DFT results

KBa2SbO (space group No. 123) was studied in PBEsol+D3 (remark: doubtful: it includes the strain energy of another functional's geometry), where its heat of formation equals -1.69 eV per atom. ordered Sc0.5In0.5N (space group No. 141) was studied in HSE06, where its calculated E_gap equals 2.46 eV. Au2PdInSb (space group No. 156) was studied in r2SCAN, where its calculated E_gap equals 0.00 eV. Ba2PtCu (space group No. 38) was studied in AM05, where its near-Fermi-level density of states (DOS, window half-width ≈ 0.2 eV) equals 0.679 states/eV per atom and its average band velocity magnitude at EF equals 4.035 10⁵ m/s. Within PBEsol+SOC, La2NiAs2 (space group No. 139) is found to have a near-Fermi-level density of states (DOS, window half-width ≈ 0.2 eV) of 0.331 states/eV per atom. CsInS2 (space group No. 166) was studied in PBEsol, where its elastic constant C33 equals 90.41 GPa, its elastic constant C44 equals 22.90 GPa, its Voigt-Reuss-Hill Poisson ratio ν_VRH equals 0.296, its longitudinal sound speed in the polycrystalline material equals 3.928 km/s, its transverse elastic wave velocity in the polycrystal equals 2.115 km/s and its Debye temperature derived from elastic moduli equals 236.7 K. Within PET-MAD-S 1.6 (machine-learned potential), K2LaAgI6 (space group P-3m1) (remark: without LO-TO splitting) is found to have a top zone-centre optical mode of 146 cm⁻¹. LaAgMoWO8 (space group No. 82) was studied in PBEsol (remark: doubtful), where its electron effective mass equals 1.89 m_0. Within r2SCAN, LaYIr4 (space group No. 216) is found to have a directionally averaged bare plasma frequency of 2.235 eV and a ρ0λ averaged over transport directions of 32.97 10⁻¹⁶ Ω m². Gd2MnFe2 (space group No. 71) (P = 7.5 GPa) was studied in PBEsol+SOC, where its magnetic moment per atom equals 2.63 μB/atom. CrB-type NiB was studied in TM, where its volume equals 7.8 Å³/atom. In the lab, it shows a volume of 8.02 Å³/atom (diffraction). Li2CdI4 (space group No. 65) was studied in optB88-vdW, where its heat of formation equals -1.27 eV per atom. Within PET-OMAD-S (machine-learned potential), NaBeP (space group No. 129) (remark: without LO-TO splitting) is found to have a top zone-centre optical mode of 583 cm⁻¹. HgZn5S3Te3 (space group P3m1) was studied in PET-OMAD-S (machine-learned potential), where its lowest optical phonon frequency at Γ (imaginary shown as negative) equals 18.30 cm⁻¹. Hf2MoPt (space group No. 123) was studied in HISS, where its volume equals 18.0 Å³/atom. In2Te5 (space group No. 87) was studied in HLE16, where its average ε∞ equals 9.732 and its orientationally averaged refractive index in the long-wavelength limit equals 3.120. Within PET-OMAD-S+D3(BJ) (machine-learned potential), AuIrS2 (space group No. 166) (-2% strain applied along the [0001] axis) is found to have an elastic strain energy of 6.087 meV/atom and a tension-positive uniaxial stress of -5.367 GPa. Ag2SiS3 (space group C2/c) was studied in AM05 (remark: doubtful: it includes the strain energy of another functional's geometry), where its heat of formation equals -0.25 eV per atom. Ca3Sc4O9 (space group No. 146) was studied in rigid-ion Morse (force field), where its K0 equals 149 GPa. RuRh7 (space group No. 225) was studied in PBEsol (remark: doubtful), where its near-Fermi-level density of states (DOS, window half-width ≈ 0.2 eV) equals 1.253 states/eV per atom. Sr2SCl2 (space group No. 166) was studied in HSE06+D3, where its volume equals 30.3 Å³/atom. Within r2SCAN, B4P2AsSb (space group No. 115) (remark: without LO-TO splitting) is found to have a top zone-centre optical mode of 753 cm⁻¹. NaSbO2 (space group No. 15) was studied in r2SCAN, where its volume equals 15.3 Å³/atom. Ba2AgAsO6 (space group No. 87) (at the lattice parameters of Ba2AgSbO6) was studied in HSE06, where its calculated E_gap equals 1.54 eV.